When MnFeCo2Ni in Fmm2 (-1.2% biaxial strain in the (001) plane) is calculated with vdW-DF2, the electronic density of states near the Fermi level (within about 0.2 eV) is 1.532 states/eV per atom, the spin polarization near EF is -20.41 % and the maximum local spin moment is 2.048 μ_B. We ran r²SCAN on IrLa4SeS2 in P2/m and found that its theoretical bandgap energy is 0.00 eV. When Zr2Hf2S7Se in P3m1 (+2% uniaxial strain parallel to [0001]) is calculated with HSE12, the theoretical bandgap energy is 1.41 eV. When Rb2HgF6 in Fm-3m (+1.6% uniaxial strain along [001]) is calculated with PBEsol, the mean atomic volume is 18.0 Å³/atom. We ran PET-OMAD-S (machine-learned potential) on AlIn4P2Sb3 in C2 (remark: without LO-TO splitting) and found that its highest-frequency Γ mode without LO–TO splitting is 396 1/cm. We ran TM on Al3NiTi2 in R-3m (lattice fixed to that of Hf2NiAl3) and found that its net magnetic moment μ is 0.00 μB/atom. When Ti3SnPb2O9 in P4/mmm is calculated with PBEsol (remark: doubtful), the CBM effective mass is 0.62 m0. We ran TPSSh on SnCdPb6Se8 in P2/m and found that its theoretical smallest direct gap is 0.510 eV. We ran PBEsol on CoTa in R-3m and found that its ΔHf is 0.21 eV/atom. When W3NbS6Te2 in Imm2 is calculated with r²SCAN (remark: doubtful: it includes the strain energy of another functional's geometry), the ΔHf is -0.78 eV/atom. We ran HSE06 on Zn2Pd5Mg in I4/mmm and found that its ΔHf is -0.72 eV/atom. When ZnNi2Sc in P4/mmm (lattice fixed to that of TiNi2Zn) is calculated with PET-OMat-S (machine-learned potential), the Hill shear modulus is 52.36 GPa, the Hill-averaged Young's modulus is 142.8 GPa, the C11 is 196.7 GPa, the C12 is 169.3 GPa, the C13 is 152.2 GPa and the C33 is 232.8 GPa. We ran MS1 on WC-type molybdenum phosphide (-2% biaxial strain parallel to (11-20)) and found that its mean atomic volume is 14.0 Å³/atom. Measurements on unstrained MoP (P-6m2) find a volume of 14.35 Å³/atom (diffraction). When SnNb7 in I4/mmm is calculated with MACE-MPA-0 (machine-learned potential), the lowest zone-center optical phonon frequency (negative if imaginary) is 104.6 1/cm. We ran evGW0@r2SCAN on Cd2MgCl6 in C2/m and found that its theoretical smallest direct gap is 6.576 eV. We ran r²SCAN on mu-Ni7Ta6 and found that its ΔHf is -0.25 eV/atom. When PdPt2Ni2Ru in P4/mmm is calculated with HSE06, the net magnetic moment μ is 0.56 μB/atom. When NiSn2SrF8 in P2/m is calculated with PBEsol, the CBM effective mass is 1.18 m0. When Co2Ti5 in C2/c (pressure: 10 GPa) is calculated with PBEsol (remark: doubtful: the average over energy may be far from the value at the Fermi level itself, and can even change the other way), the electronic density of states near the Fermi level (within about 0.4 eV) is 1.067 states/eV per atom. When tungsten oxytetrabromide in I4 (-1.5% biaxial strain parallel to (001)) is calculated with r2SCAN+rVV10, the reciprocal of the direction-averaged inverse hole effective mass is 0.773 m0, the strain energy Es is 1.446 meV atom⁻¹ and the average in-plane normal stress (+ tensile, − compressive) is -0.525 GPa. When ordered Al0.5Ga1.5O3 in R3 (+3% (0001) biaxial strain, out-of-plane dimension fixed) is calculated with GLLB-SC (remark: doubtful), the reciprocal of the direction-averaged inverse hole effective mass is 1.935 m0. When V2MoNi in P4/mmm (at 3 GPa) is calculated with LDA (remark: doubtful), the average Fermi velocity is 2.442 10⁵ m/s. We ran PBEsol on SnBa6O8 in Fm-3m (+1.5% biaxial strain parallel to (001)) and found that its average in-plane normal stress (+ tensile, − compressive) is 2.132 GPa. We ran r²SCAN on ordered MgTe0.2Se0.8 in Immm (+2% biaxial strain parallel to (100)) and found that its mean atomic volume is 22.2 Å³/atom.